DFT results

Fe2CoPd (space group P4/mmm); DFT-PBE; volume 12.8 Å³ per atom
Ti4Fe3Co (space group Im-3m); DFT-PBEsol; volume 12.4 Å³ per atom
Li2TaNbO6 (space group C2); MACE-MPA-0+D3(BJ) (machine-learned potential); volume 12.0 Å³ per atom
AgAl3 (space group P2/c); DFT-PBE; volume 16.9 Å³ per atom
BaAl2Te4 (space group I422); DFT-PBEsol; volume 34.0 Å³ per atom [expt.: BaAl2Te4 (P4/nbm): volume = 34.77 Å³/atom (diffraction)]
In2Ga2AsSb3 (space group Cm); DFT-PBEsol; volume 29.9 Å³ per atom
InGaSe2 (space group P3m1); PBE+D3(BJ); volume 26.7 Å³ per atom
HfNi2Si2 (space group I4/mmm); DFT-PBEsol; volume 13.2 Å³ per atom